{"compound": "SrO2", "space_group": "C2/c", "system": "at 5 GPa", "method": "GLLB-SC", "theoretical minimum direct band gap [eV]": 5.851}
{"compound": "orthorhombic Al₂As₂InN", "space_group": "Imm2", "system": "(100) biaxial strain, ε = -2.25%", "method": "hybrid DFT (HSE06)", "theoretical minimum direct band gap [eV]": 1.115, "energy difference ΔE with respect to the unstrained lattice [meV/atom]": 12.12, "average in-plane stress (σxx + σyy)/2 (tensile > 0) [GPa]": -4.436}
{"compound": "rhombohedral ClHN₂Sr₄", "space_group": "R3̄m", "method": "optPBE-vdW", "theoretical minimum direct band gap [eV]": 1.968}
{"compound": "PbFe2S4", "space_group": "I4/m", "method": "hybrid DFT (HSE06)", "theoretical minimum direct band gap [eV]": 2.191, "largest single-site spin moment (m_max) [μ_B]": 3.726}
{"compound": "alpha-LiFeO2-type InLiO₂", "method": "evGW0@r2SCAN", "theoretical minimum direct band gap [eV]": 4.310}
{"compound": "monoclinic NaO₂Sb", "space_group": "C2/c", "method": "DD-r2SCANH", "theoretical minimum direct band gap [eV]": 3.290}
{"compound": "rock-salt GaN", "system": "+2% strain along [001], no Poisson relaxation", "experiment": "unstrained GaN (2H, P63mc): band gap = 3.39 eV (300 K)", "method": "r2SCAN0", "theoretical minimum direct band gap [eV]": 4.782}
{"compound": "θ-Al₂O₃", "system": "P = 6 GPa", "experiment": "Al2O3 (sapphire, R-3c) at ambient pressure: band gap = 8.86 eV (perpendicular orientation)", "method": "hybrid DFT (HSE06)", "theoretical minimum direct band gap [eV]": 7.176}
{"compound": "triclinic NOSe₂", "space_group": "P1̄", "method": "Hartree-Fock", "theoretical minimum direct band gap [eV]": 7.877}
{"compound": "tetragonal Al₂N₃Sc", "space_group": "I4̄m2", "method": "DD-r2SCANH", "theoretical minimum direct band gap [eV]": 4.157}
{"compound": "monoclinic C₂NaSe₂", "space_group": "C2/m", "method": "DD-RSH-CAM", "theoretical minimum direct band gap [eV]": 2.055}
{"compound": "tetragonal AsBa₄ITe₂", "space_group": "I4/mmm", "system": "using the Ba₄SbTe₂I cell parameters", "method": "PBE0+SOC", "theoretical minimum direct band gap [eV]": 2.126}
{"compound": "Al4P3As", "space_group": "Amm2", "system": "on the lattice of Ga4P3As", "method": "mBJ", "theoretical minimum direct band gap [eV]": 2.196}
{"compound": "CsTiO6Cl", "space_group": "P312", "system": "-1.2% biaxial strain in the (0001) plane", "method": "B1WC", "theoretical minimum direct band gap [eV]": 3.064}
{"compound": "KSnS3", "space_group": "P-1", "system": "-4.5% biaxial strain in the (001) plane", "method": "hybrid DFT (HSE06)", "theoretical minimum direct band gap [eV]": 2.594}
{"compound": "gamma-CuI", "space_group": "F4̄3m", "experiment": "band gap = 3.0 eV (approximate)", "method": "hybrid DFT (HSE06)", "theoretical minimum direct band gap [eV]": 2.737}
{"compound": "tetragonal Al₂GaIn₂N₅", "space_group": "I4̄m2", "method": "hybrid DFT (HSE06)", "theoretical minimum direct band gap [eV]": 2.180}
{"compound": "BeZn3Te4", "space_group": "I-42m", "method": "DFT (LDA)", "theoretical minimum direct band gap [eV]": 1.562}
{"compound": "PbCd5Se6", "space_group": "R3", "method": "M05-2X", "theoretical minimum direct band gap [eV]": 4.304}
{"compound": "trigonal I₂Sr₂Te", "space_group": "P3̄m1", "system": "(0001) biaxial strain, ε = +1%", "method": "HSE06+D3", "theoretical minimum direct band gap [eV]": 4.147, "energy difference ΔE with respect to the unstrained lattice [meV/atom]": 0.776, "average in-plane stress (σxx + σyy)/2 (tensile > 0) [GPa]": 0.356}
{"compound": "antimonselite (Sb₂Se₃)", "experiment": "smallest direct gap = 1.22 eV", "method": "TASK", "theoretical minimum direct band gap [eV]": 1.633}
{"compound": "hexagonal CCuNS", "space_group": "P6₃mc", "experiment": "CCuNS (rhombohedral beta-CCuNS, R3m): smallest direct gap = 3.84 eV (film, UV-vis absorption)", "method": "DFT (PBEsol)", "theoretical minimum direct band gap [eV]": 2.272}
{"compound": "monoclinic B₂BaMgS₆Sr", "space_group": "Cm", "system": "(100) biaxial strain, ε = +2%", "method": "TASK", "theoretical minimum direct band gap [eV]": 2.980}
{"compound": "rhombohedral Al₂InN₄Sc", "space_group": "R3̄m", "method": "B3LYP", "theoretical minimum direct band gap [eV]": 4.027}